compound & space group & method & result & measured \\
\hline
GeRuS₄Sn₂ & Cmc2₁, orthorhombic & DFT-HSE06 & computed smallest valence-to-conduction band separation at the same k-point 2.31 eV & - \\
CuNi₄O₅ & C2/m, monoclinic & r2SCAN+U & computed smallest valence-to-conduction band separation at the same k-point 1.48 eV & - \\
Sr2CdH4F2 & I4/mmm & DFT-HSE06 & computed smallest valence-to-conduction band separation at the same k-point 3.99 eV & - \\
wurtzite BAs & P63mc & DFT-HSE06 & computed smallest valence-to-conduction band separation at the same k-point 3.02 eV & BAs (zinc blende, F-43m): smallest direct gap 4.12 eV (300 K, spectroscopic ellipsometry) \\
Pt₂S₄Th & I4₁/a, tetragonal & DFT-HSE06 & computed smallest valence-to-conduction band separation at the same k-point 2.03 eV & - \\
Al₃GaO₆ & P1̄, triclinic & DFT-HSE06 & computed smallest valence-to-conduction band separation at the same k-point 5.94 eV & Al3GaO6 (alloy, R-3c): band gap 7.88 eV (film, XPS energy-loss onset) \\
Cu₃Na₃S₂Se & Pmmn, orthorhombic & DFT-HSE06 & computed smallest valence-to-conduction band separation at the same k-point 1.51 eV; computed Eg^SOC 1.49 eV & - \\
CdCs₂SnTe₄ & I4̄2m, tetragonal & DFT-HSE06 & computed smallest valence-to-conduction band separation at the same k-point 2.10 eV & - \\
Gd₃O₇Ru & Cmc2₁, orthorhombic & DFT-HSE06 & computed smallest valence-to-conduction band separation at the same k-point 2.40 eV & - \\
magnesium thioaluminate (MgAl₂S₄) & R3̄m, rhombohedral & DFT-HSE06 & computed smallest valence-to-conduction band separation at the same k-point 3.17 eV & MgAl2S4 (Pnma): optical gap 4.33 eV (at 13 K, by optical absorption, on a single crystal) \\
vanadium pentoxide (V₂O₅) & P4, tetragonal & DFT-HSE06 & computed smallest valence-to-conduction band separation at the same k-point 2.63 eV & V2O5 (Pmmn): smallest direct gap 2.3 eV (powder, diffuse reflectance) \\
ZnBeSi2N4 & I-4 & DFT-HSE06 & computed smallest valence-to-conduction band separation at the same k-point 4.97 eV; theoretical density 4.18 g/cm³; energy relative to competing phases 58 meV/atom & - \\
Cd₄MgS₅ & I4̄, tetragonal & DFT-HSE06 & computed smallest valence-to-conduction band separation at the same k-point 2.59 eV & - \\
As₃Ba₂Ca₂F₅Zn₃ & P4/nmm, tetragonal & DFT-HSE06 & computed smallest valence-to-conduction band separation at the same k-point 1.38 eV & - \\
lead bismuth oxyiodide (PbBiO₂I) & Cmcm, orthorhombic & DFT-HSE06 & computed smallest valence-to-conduction band separation at the same k-point 3.39 eV; computed Eg^SOC 2.51 eV; theoretical density 8.36 g/cm³; energy relative to competing phases -36 meV/atom & PbBiO2I (tetragonal, I4/mmm): band gap 1.92 eV (powder, UV-Vis diffuse reflectance) \\
B₂LuO₆Y & R3̄, rhombohedral & r2SCAN0 & computed smallest valence-to-conduction band separation at the same k-point 8.37 eV; theoretical density 5.53 g/cm³; energy relative to competing phases 31 meV/atom & - \\